VGe2 (space group I4/mmm); r²SCAN; density: 7.502 g/cm³; mean distance to the nearest neighbour: 2.638 Å; lattice constant a: 3.259 Å; lattice constant c: 8.177 Å; mean distance from the V site to its 10 nearest neighbours: 2.677 Å
ZnPt2Zr (space group P4/mmm); HSE12s; bulk modulus: 186 GPa
cubic double perovskite TaAlSr2O6, pressurized to 5 GPa; r²SCAN; volume: 11.5 Å³/atom
Al3RuCo2 (space group P4/mmm); PBEsol; lowest optical phonon at the zone centre (negative if imaginary): 145.9 cm⁻¹
Sr2STe (space group P4/mmm); HSE06; density: 4.229 g/cm³; mean distance to the nearest neighbour: 3.203 Å; lattice constant a: 4.530 Å; lattice constant c: 6.409 Å; mean distance from the Sr site to its 6 nearest neighbours: 3.203 Å
Al2Ti5 (space group C2/m); HISS (remark: doubtful: the average over energy may be far from the value at the Fermi level itself, and can even change the other way); density of states within about 0.2 eV of the Fermi level: 0.523 states/eV per atom
ordered Mg0.5Cd0.5O (space group R-3m), +2% equibiaxial strain in (0001), other strain components zero; HSE06; calculated band gap: 2.70 eV
hexagonal BaBr2 (space group P-62m), -1.5% [1-100] uniaxial strain; TM; volume: 33.1 Å³/atom; vs measured: unstrained BaBr2 (Pnma): volume = 33.90 Å³/atom (diffraction)